First-principles data

compound, symmetry, system, functional, remark, result, lab value
ordered Ta0.25Nb0.75N, Fmm2, -, r2SCAN, -, lattice parameter a 5.760 angstrom; lattice parameter b 5.900 angstrom; c lattice constant 10.22 angstrom; theoretical density 9.866 g/cm3; mean nearest-neighbour (NN) spacing 2.223 angstrom, -
WMoS2Te2, P-6m2, -, LDA, -, C44 26.71 GPa; Poisson's ratio (Voigt–Reuss–Hill average) 0.215, -
Bi2Mn2O3Se2, I4/mmm, -, PET-OMat-S (machine-learned potential), not the ground state, V/N 18 Å^3/atom, -
BaCaYBiO6, F-43m, on the lattice of BaCaYSbO6, vdW-DF, -, calculated Eg (direct) 2.714 eV, -
intermetallic Ti2TaW3Al10, P4mm, -, LDA, -, V/N 15 Å^3/atom, -
TiSnS4 (titanium tin sulfide), C2/m, -, LAK, doubtful: it includes the strain energy of another functional's geometry, formation energy -0.9 eV/atom, -
BaCaTa2O6 (barium calcium tantalum oxide), P4/mmm, P = 10 GPa, PBEsol, -, electronic density of states near the Fermi level (within about 0.2 eV) 0.225 states/eV per atom, -
Na2MnO3 (sodium manganese oxide), C2/m, -, PBE, not the ground state, largest local magnetic moment (spin contribution) 2.801 μB, -
CaMgH4 (calcium magnesium hydride), P2_1/m, -0.75% (010) biaxial strain, PBE, -, calculated Eg (direct) 3.112 eV, -
ordered Hf0.375Ti0.625N, P-4m2, -, SevenNet-l3i5 (machine-learned potential), -, lowest ω_opt(Γ) (< 0 if imaginary) 100.4 1/cm, -
intermetallic Ni4AgCuSn2, P4/mmm, -, PET-OMat-S (machine-learned potential), -, bulk elastic modulus 141 GPa, -
fluorite titania, Fm-3m, -, r2SCAN, -, V/N 9 Å^3/atom, TiO2 (P42/mnm): volume 10.41 Å³/atom (diffraction)